Simulation summary

- ThCoSi [I4$_{1}$md, no. 109]: r2SCAN+rVV10 volume per atom 19.1 A^3/atom
- Cs$_{2}$Pt$_{3}$Ge$_{4}$ (001) surface [Ibam, no. 72], alternative termination: r2SCAN+rVV10 γ$_{surf}$ 0.70 J m-2
- SrZrO3 [Pnma]: r2SCAN+rVV10 total magnetic moment per atom 0.00 μB per atom
- Na2MgSn [P63/mmc]: HSE06 calculated band gap 0.26 eV
- Ti$_{16}$N$_{15}$ (001) surface [P4/mmm, no. 123]: r2SCAN (remark: on the first side of (001), nearest to N and Ti) r2SCAN activation energy for H$_{2}$ dissociation from the gas phase 0.74 eV, r²SCAN barrier height ΔE‡ for dissociating adsorbed H$_{2}$ 0.89 eV, r2SCAN transition-state energy for H$_{2}$ dissociation 0.74 eV, energy of dissociatively adsorbed H$_{2}$ with adjacent fragments, using the r²SCAN functional 0.67 eV
- Pr$_{2}$O$_{2}$Te [I4/mmm, no. 139]: r2SCAN mass density 6.71 g cm⁻³, energy above the lowest-energy combination of other phases -186 meV atom⁻¹
- TiTa$_{2}$O$_{7}$ [I-4m2, no. 119]: HSE06 calculated direct band gap 3.93 eV
- Na$_{3}$Al$_{3}$(PO$_{4}$)$_{4}$ [C2/c, no. 15]: r2SCAN mass density 2.86 g cm⁻³, energy above the lowest-energy combination of other phases -10 meV atom⁻¹, E$_{coh}$ 5.56 eV atom⁻¹
- Yb$_{2}$Pd$_{2}$Cd (211) surface [P4/mbm, no. 127]: r2SCAN γ$_{surf}$ 0.97 J m-2
- BiZrF7 [P21]: r2SCAN total magnetic moment per atom 0.00 μB per atom
- Si: silicon with 1 C, 1 N and 2 H added, and 1 Si removed, in charge state −1, structure 18ffca: our DFT code (PBEsol) energy referenced to the starting point -0.35 eV
- ThFe$_{2}$SiP [P4/mmm, no. 123]: r2SCAN volume per atom 15.6 A^3/atom
- LiAs [P2$_{1}$/c, no. 14]: r2SCAN total magnetic moment per atom 0.00 μB per atom
- RbHf$_{2}$N$_{3}$ [P-3m1, no. 164]: r2SCAN+rVV10 mass density 9.37 g cm⁻³, E$_{coh}$ 6.40 eV atom⁻¹
- NaBa2VO5 [P21/m]: r2SCAN mass density 4.76 g cm⁻³, energy above the lowest-energy combination of other phases 14 meV atom⁻¹
- Ca$_{4}$P$_{6}$N$_{12}$Te [I-43m, no. 217]: PBEsol volume per atom 14.7 A^3/atom
- diamond NV⁻ (back-site Si, ¹³C abundance 2.4%, ²⁹Si abundance 4.7%) at strain ε = (+1.5, +1.5, 0)%: our DFT code (PBE, 216 sites) and PyCCE isotropic ¹³C hyperfine coupling constant A$_{iso}$ at C1 119 MHz, number of nuclear memory qubits per defect 0.866, FID time T2* 0.569 µs
- BaYb$_{3}$Si$_{5}$ [Cmcm, no. 63]: r2SCAN+rVV10 calculated band gap 0.00 eV
- threefold-coordinated oxygen vacancy adjacent to Sn in polar HfO$_{2}$ at Δμ(O) = −1 eV: VASP (PBEsol, Makov-Payne) trap depth E$_{t}$ for the first electron 2.67 eV, first-electron relaxation energy 1.19 eV, U (correlation energy) -0.279 eV, binding energy E$_{bind}$ 0.162 eV
- Hf$_{5}$Pt$_{4}$Sb [Pmmn, no. 59], spin polarisation off: r2SCAN+rVV10 mass density 15.25 g cm⁻³, E$_{coh}$ 7.11 eV atom⁻¹, N(E$_{F}$) 0.511 per eV per atom
- Hf4CS [P63/mmc], (0001) surface: r2SCAN electron work function 5.04 eV
- CsCl-type CoBe (310) surface, spin polarisation off: PBE γ$_{surf}$ 2.89 J m-2
- LuNiBC [P4/nmm], (001) surface: learned potential, on a structure that it relaxed and DFT didn't adsorption energy of atomic nitrogen with the structure optimized and evaluated by a machine-learning potential -0.16 eV, adsorption energy of atomic oxygen with the structure optimized and evaluated by a machine-learning potential -0.17 eV, nitrogen adsorption energy minus oxygen adsorption energy with structures relaxed and evaluated by a machine-learning potential 0.01 eV
- RbNbB$_{2}$O$_{6}$ [Cm, no. 8]: r2SCAN volume per atom 15.5 A^3/atom; vs measured: RbNbB2O6 (Pc): volume = 13.71 Å³/atom (diffraction)